[DFT-LDA] AsI₃ (R3̄), pressurized to 2 GPa: calculated band gap = 1.7 eV; vs lab value: AsI3 (R-3) at ambient pressure: band gap 2.54 eV (single crystal, linear extrapolation to 0 K)
[GLLB-SC] Ge₃SiO₈ (C2): calculated band gap = 6.9 eV
[PBE0] NaAgO (F4̄3m), -1% equibiaxial strain in (001): calculated band gap = 0.8 eV
[HSE03] VWSe₄, 2D form: calculated band gap = 0.0 eV
[HSE] hexagonal-diamond Ge (P63/mmc), -3% biaxial strain in the (0001) plane, other dimensions held: calculated band gap = 0.4 eV
[RPBE] Li4TaCo3O8 (R-3m), -1.5% uniaxial strain along [0001] (remark: doubtful: so small a gap may close between the k-points): calculated band gap = 0.1 eV
[LAK] RbBiO₂ (R3̄m): calculated band gap = 1.3 eV
[GGA-PBE] ZrTi₃O₈ (C2/m), -1% equibiaxial strain in (001): calculated band gap = 2.0 eV
[GGA-PBE] WO₂, 2D form: calculated band gap = 1.4 eV
[GGA-PBE] IrCo₃GeSi₃ (R3), pressurized to 4.5 GPa: calculated band gap = 0.0 eV
[HSE06@PBE] GeS, 2D form, -2% in-plane biaxial strain: calculated band gap = 2.0 eV
[HSE06@PBE] WMoSe₄ (P3̄m1): calculated band gap = 1.3 eV; vs lab value: Mo0.5W0.5Se2 (monolayer, P63/mmc): optical gap 1.57 eV (monolayer, 300 K, photoluminescence)
[RPBE] SnSSe (R3m): calculated band gap = 0.0 eV; vs lab value: SnSSe (alloy, P-3m1): band gap 1.59 eV (nanostructure, diffuse reflectance)
[r²SCAN] GaAl₂As₃ (Cm): calculated band gap = 1.8 eV
[r²SCAN] Al₂BN₃ (P6₃mc), pressurized to 4 GPa: calculated band gap = 5.0 eV
[GW (G0W0 from PBE)] HfO₂ (P4₂/nmc), -3% equibiaxial strain in (001): calculated band gap = 6.3 eV; vs lab value: unstrained HfO2 (amorphous): band gap 5.7 eV (electron energy loss spectroscopy)
[HSE06@PBE] fluorite CaF₂, +2% equibiaxial strain in (001): calculated band gap = 8.9 eV; vs lab value: unstrained CaF2 (Fm-3m): band gap 12.0 eV
[GGA-PBEsol] Pb₄C₃Ge (P4̄m2), pressurized to 6 GPa: calculated band gap = 0.0 eV
[WC] tetragonal SrHfO₃, +0.75% [100] uniaxial strain: calculated band gap = 3.9 eV; vs lab value: unstrained SrHfO3 (cubic perovskite, Pm-3m): band gap 6.1 eV
[GGA-PBE] CdHgS₂ (P3m1): calculated band gap = 0.3 eV
[HSE06@PBE] SnSi₃C₄ (P4̄3m), pressurized to 4 GPa: calculated band gap = 2.6 eV
[B3LYP] AlB₃N₂P₂ (R3m): calculated band gap = 2.3 eV
[DFT-LDA] wurtzite CdTe (P63mc), -3% biaxial strain in the (0001) plane, other dimensions held: calculated band gap = 0.9 eV; vs lab value: CdTe (P63mc): band gap 1.47 eV (film, UV-Vis absorption)
[GW (G0W0 from LDA)] Mo₂S₃Se (P3m1), -3% [11̄00] uniaxial strain (remark: doubtful): calculated band gap = 1.2 eV; vs lab value: Mo2S3Se (alloy, P63/mmc): optical gap 1.79 eV (1 layer, photoluminescence)